Calculated properties

| Crystal | Space group | Case | Method | Remark | Result | experiment |
|---|---|---|---|---|---|---|
| Co1 Fe1 Mn1 Pt1 | P4mm | (100) biaxial strain, ε = +1.2% | DFT (PBEsol) | doubtful | DOS within ~0.4 eV of EF 0.960 states/eV per atom; maximum local spin moment 3.192 Bohr magnetons; strain energy per atom 3.631 meV per atom; average in-plane stress (σxx + σyy)/2 (tensile > 0) 4.000 GPa | - |
| Na2Be3S4 | P-6m2 | - | DFT (PBEsol) | - | C33 40.51 GPa; C44 6.32 GPa; Poisson's ratio νH in the Hill approximation 0.286 | - |
| B1 Ga7 P8 | Pm | - | GFN1-xTB (tight binding) | without LO-TO splitting | highest-frequency Γ mode without LO–TO splitting 499 cm-1 | - |
| TiTaNbCo9 | Amm2 | +1% uniaxial strain along [100] | DFT (PBE) | - | uniaxial stress (tension positive) 1.653 GPa | - |
| CaH12O6Br2 | P321 | -1% uniaxial strain along [0001] | LAK | - | calculated smallest valence-to-conduction band gap at the same k-point 4.425 eV | - |
| Cd1 O2 Sn1 | P4mm | under 1 GPa | vdW-DF-cx | - | cell volume per atom 18.4 Å^3/atom | - |
| Cd1 Mg1 Se1 Te1 | P4/mmm | - | DFT (PBEsol) | - | formation enthalpy -0.66 eV per atom | - |
| GaAl3N4 | Pmc21 | Pmc21 order with 42% unlike pairs | DFT (PBE) | - | unit-cell parameter a 3.150 Å; cell parameter along the b axis 10.91 Å; unit-cell edge length c 5.082 Å; calculated density 3.932 g/cc; mean nearest-neighbour (NN) spacing 1.908 Å | - |
| Mo1 O9 Te1 W1 | P3m1 | +4.5% [0001]/[1-100] shear strain | DFT (PBE) | doubtful | average electron effective mass 0.83 m₀ | - |
| SnPtSe2S2 | - | sheet, +1.5% biaxial strain in its plane | DFT (PBE) | - | electron affinity χ 4.70 eV | - |
| Fe1 O8 Rb1 S2 | P-3m1 | - | PBE+U | - | cell volume per atom 16.0 Å^3/atom | - |
| rock-salt LaSe | Fm-3m | - | DFT-LDA | - | cell volume per atom 26.7 Å^3/atom | volume 27.60 Å³/atom (diffraction) |
| O7 Sc3 Ta1 | Cmmm | - | DFT (PBE) | doubtful | average electron effective mass 0.88 m₀ | - |
| Mo3 P1 | I-42m | - | PET-OMAD-S (machine-learned potential) | - | cell volume per atom 14.2 Å^3/atom | volume 14.46 Å³/atom (173 K, diffraction) |
| Ir1 Mn3 | P6_3/mmc | under uniaxial strain of -0.75% in the [1-100] direction | PET-OMAD-S (machine-learned potential) | - | cell volume per atom 11.2 Å^3/atom | - |
| Ag1 N1 O2 | Imm2 | under uniaxial strain of +1.2% in the [100] direction | rVV10 | without LO-TO splitting | highest-frequency Γ mode without LO–TO splitting 1232 cm-1 | - |